Simulation summary

Calculations on trigonal Ga2InPAs2(11-20) (P3m1, No. 156) (10.3 Å thick layer) with r2SCAN meta-GGA yield a surface formation energy of 0.61 J m-2. Calculations on face-centered cubic ruthenium metal with r2SCAN+rVV10 yield an electronic density of states near the Fermi level (within about 0.4 eV) of 1.050 states/eV per atom, a polarization-averaged intraband plasma energy of 10.78 eV and a bulk resistivity × MFP, directional mean of 3.506 10⁻¹⁶ Ω m². Measurements on Ru (P63/mmc) find a product of resistivity and mean free path of 5.06 10⁻¹⁶ Ω m² (film, by Fuchs' model, Fuchs-Sondheimer fit of resistivity against thickness). With DFT (PBEsol), we obtain for orthorhombic TiZrHfN3 (Imm2, No. 44) a cell length a of 3.136 Å, a unit-cell parameter b of 4.444 Å, a unit-cell parameter c of 9.399 Å, a density ρ of 9.118 g/cm3, a mean distance to the closest neighbouring atom of 2.188 Å and a smallest interatomic separation of 2.175 Å. Calculations on tetragonal ZnCd2MgS4 (I-4, No. 82) with DFT (PBEsol) yield a CBM effective mass of 0.17 m_e. With DFT (PBEsol), we obtain for monoclinic Pd2NiCoGe2Si2 (Pm, No. 6) an electronic density of states near the Fermi level (within about 0.4 eV) of 0.342 states/eV per atom and a mixing energy relative to CoNi3Ge2Si2 and CoPd3Ge2Si2 in the Pm structure of 41.45 meV/atom. With PBE+D3(BJ), we obtain for a freestanding sheet of orthorhombic TiZrN2Cl2 (Pmm2, No. 25) (2 ML) (remark: doubtful) an ionization potential of 5.72 eV. Calculations on orthorhombic TaScGe4(110) (F222, No. 22) (6.6 Å thick layer) with r2SCAN meta-GGA yield an electronic density of states near the Fermi level (within about 0.2 eV) of 0.407 states/eV per atom. Calculations on HfZrSe2Te2 (P3m1) with r2SCAN+D3(BJ) yield a cell length a of 3.876 Å and a unit-cell parameter c of 12.99 Å. Calculations on rhombohedral ordered Hg0.5Zn0.5Te(11-20) (R3m, No. 160) (6.7 Å thick layer) with DFT (PBE) yield an ionization potential of 5.00 eV. With PBE+D3, we obtain for a freestanding sheet of massicot (lead monoxide) (1L) an ionization potential of 4.65 eV. Calculations on a freestanding sheet of β-gallium(II) selenide (1L) with PBEsol+D3(BJ) yield a heat of formation of -0.46 eV atom⁻¹. With rev-vdW-DF2, we obtain for monoclinic CuSnO2 (Cm, No. 8) a mean interlayer distance of 9.586 Å. With DFT (PBE), we obtain for the (110) surface of MnFeNi2 (P4/mmm) (7.4 Å film) a net magnetic moment μ of 1.98 Bohr magnetons per atom. Calculations on a freestanding sheet of rhombohedral BiSbS3 (R3m, No. 160) (1L) with PBE+D3 (remark: doubtful) yield an EA of 5.18 eV. With LDA+U, we obtain for tetragonal TiZrSr2O6(100) (I4/m, No. 87) (5.6 Å thick layer) (remark: doubtful: it includes the strain energy of another functional's geometry) a surface formation energy of 1.44 J m-2. With DFT-LDA, we obtain for O-site As (next to 1 Si and 2 Ti) in orthorhombic titanium orthosilicate (TiSiO4) (Pmn21, No. 31) (x_As = 12.5%) (remark: doubtful: the moment doesn't fit the electron count, so bands are partly filled on this k-mesh) a cell spin magnetic moment of 0.823 μ_B and a largest single-site spin moment (m_max) of 0.228 μ_B. With DFT (PBEsol), we obtain for L10 iron platinum an electronic density of states near the Fermi level (within about 0.2 eV) of 0.642 states/eV per atom, an average Fermi velocity of 5.172 10⁵ m/s, a spin polarization near EF of -35.56 % and a largest single-site spin moment (m_max) of 2.841 μ_B. In the lab, it shows an ordered moment of 2.8 μB (for Fe, by neutron diffraction, on a bulk sample). Calculations on orthorhombic Hf2Te2H3F (Fmmm, No. 69) with PET-MAD-S 1.6 (machine-learned potential) yield a Voigt–Reuss–Hill shear modulus of 26.81 GPa, a Hill-averaged Young's modulus of 69.79 GPa, an ω_max(Γ) of the simulation cell of 1824 cm-1, a νH of 0.301, a longitudinal sound velocity vl (polycrystalline) of 3.978 km/s and a transverse acoustic velocity vT in polycrystalline form of 2.121 km/s. With rSCAN, we obtain for Sr-site Y in orthorhombic potassium strontium vanadate (KSrVO4) (Pnma, No. 62) (site fraction 1/4) a theoretical maximum gap around the Fermi energy of 3.680 eV and a theoretical E_LUMO − E_HOMO of 0.000 eV. Calculations on a neutral S monovacancy (site 1 of 2) in monoclinic manganese phosphorus trisulfide (MnPS3) (C2/m, No. 12) (vs. pure elements, 30 atoms/cell) with DFT-LDA (remark: doubtful: it includes the strain energy of another functional's geometry) yield a defect formation enthalpy ΔHf of 1.44 eV. Calculations on a neutral H interstitial in graphite (C) (P63/mmc) (36-atom cell, from the pure elements) with rVV10 yield a defect formation enthalpy ΔHf of 1.51 eV. With PBE+D3(BJ), we obtain for S-site N (site 4 of 4) in orthorhombic Mo3NbS8 (Imm2, No. 44) (x_N = 3.12%) (remark: doubtful: the average over energy may be far from the value at the Fermi level itself, and can even change the other way) an electronic density of states near the Fermi level (within about 0.4 eV) of 0.244 states/eV per atom. With r2SCAN+D3(BJ), we obtain for monoclinic ordered Ge0.25Si0.75O2 (C2, No. 5) a theoretical maximum gap around the Fermi energy of 5.305 eV and a theoretical E_LUMO − E_HOMO of 5.305 eV. With r2SCAN meta-GGA, we obtain for N-site O (site 3 of 4) in monoclinic Zr2Hf5N7 (C2/m, No. 12) (x_O = 14.3%) an electronic density of states near the Fermi level (within about 0.4 eV) of 0.311 states/eV per atom. With DFT (PBE), we obtain for a neutral Rb vacancy (8-fold site) in Rb2Bi3 (Fmmm) (30-atom cell) an average outward breathing displacement of the defect's nearest neighbours of -0.011 Å and a maximum host-atom displacement of 0.220 Å. Calculations on trigonal GaBNSb(11-20) (P3m1, No. 156) (3.4 Å thick layer) with vdW-DF-cx (remark: doubtful: it includes the strain energy of another functional's geometry) yield a surface formation energy of 0.36 J m-2. With optB88-vdW, we obtain for bcc iron an elastic stiffness coefficient c44 of 72.10 GPa, a largest single-site spin moment (m_max) of 2.188 μ_B, a νH of 0.358, a longitudinal sound velocity vl (polycrystalline) of 6.097 km/s, a transverse acoustic velocity vT in polycrystalline form of 2.865 km/s and a θD from elastic constants of 428.1 K. As measured, it has a C44 of 114 GPa (single crystal, 300 K), an ordered moment of 2.22 μB (bcc, for Fe, polarised neutron diffraction), a Poisson's ratio of 0.293 (293 K, soft), a longitudinal speed of sound of 5900 m/s (typical value), a transverse speed of sound of 3230 m/s, or 3.23 km/s (from measured elastic properties) and a Debye temperature of 467 K (α, bcc). With DFT (PBEsol), we obtain for tetragonal RuCoGeSi (P4mm, No. 99) a cell length a of 3.119 Å, a unit-cell parameter c of 5.234 Å, a density ρ of 8.501 g/cm3, a mean distance to the closest neighbouring atom of 2.369 Å and a smallest interatomic separation of 2.334 Å. With r2SCAN meta-GGA, we obtain for Co-site Fe (site 1 of 2) in monoclinic NiCo2IrSi4 (Pm, No. 6) (site fraction 1/8) an electronic density of states near the Fermi level (within about 0.4 eV) of 0.374 states/eV per atom. Calculations on a sheet of InS (P63/mmc) (4 layers) with r2SCAN+D3(BJ) yield a cleaving energy of 0.27 J m-2. Calculations on a neutral Y monovacancy (site 2 of 2) in monoclinic InSc2Y2N5 (Cm, No. 8) (vs. pure elements, 30 atoms/cell) with PET-MAD-S 1.6 (machine-learned potential) yield a defect formation enthalpy ΔHf of 9.05 eV. With vdW-DF, we obtain for trigonal Ti2HfN3(10-10) (P-3m1, No. 164) (7.9 Å thick layer) a work function Φ of 3.81 eV.